Calculated properties

Calculations on zinc-blende aluminium antimonide with DFT-LDA yield a theoretical band gap of 1.2 eV. In experiments on it, the band gap is 1.6 eV (zincblende, 0 K).
Calculations on a (001)-oriented Ta₄InTe₄Se₄ surface (space group F4̄3m) (11.0 Å film) with DFT (PBEsol) yield a theoretical band gap of 0.0 eV.
Calculations on a freestanding sheet of ordered Sn₀.₅Ge₀.₅C with PBE+D3(BJ) yield a theoretical band gap of 1.5 eV.
Calculations on a (112̄0)-oriented B₂NP surface (space group R3m) (4.3 Å film) with rVV10 yield a theoretical band gap of 0.0 eV.
With DFT (PBEsol), we obtain for wurtzite GaSb (space group P63mc) (remark: doubtful: the gap is so narrow that the bands may be crossed or inverted) a theoretical band gap of 0.0 eV. Experiment gives GaSb (P63mc) a band gap of 0.84 eV (nanostructure, monochromated valence EELS onset).
With HSE03, we obtain for a freestanding sheet of ordered InTe₀.₅Se₀.₅ a theoretical band gap of 1.9 eV.
With revPBE+D3(BJ), we obtain for a film with its surfaces parallel to the (112̄0) planes of MgSnCTe (about 8 Å thick (on the ordered crystal's own axes)) a theoretical band gap of 0.2 eV.
With PBE+D4, we obtain for a film with its surfaces parallel to the (110) planes of cadmium(II) selenide (about 13 Å thick, with Te for the outermost Se) a theoretical band gap of 0.9 eV.
Calculations on a (112̄0)-oriented CuInPI surface (space group R3m) (14.5 Å film) with HSE06+D4 yield a theoretical band gap of 1.8 eV.
Calculations on a freestanding sheet of ordered Al₀.₂₅In₀.₇₅Se (space group P1) (4 layers) with PBE0@PBE yield a theoretical band gap of 2.7 eV.
Calculations on CsRbSnBrCl₅ (space group Imm2) with rev-vdW-DF2 yield a theoretical band gap of 2.1 eV.
With HSE06 hybrid DFT, we obtain for ordered Sc₀.₇₅Al₀.₂₅N (space group R3̄m) a theoretical band gap of 1.3 eV.
Calculations on HfSnSi2O8 (space group Cmm2) with HSEsol yield a theoretical band gap of 4.2 eV.
With r²SCAN+rVV10, we obtain for a (100)-oriented IrPdSi₂ surface (space group Pmn2₁) (8.7 Å film) a theoretical band gap of 0.0 eV.
Calculations on the (001) surface of PdSeS (space group P21/c) (5.6 Å film) with DFT (PBEsol) yield a theoretical band gap of 0.0 eV. Experimentally, bulk PdSeS (alloy, Pbca) has a band gap of 0.65 eV.
Calculations on a freestanding sheet of VSSe (space group P3m1) (3 layers) with PBE+D3(BJ) yield a theoretical band gap of 0.0 eV.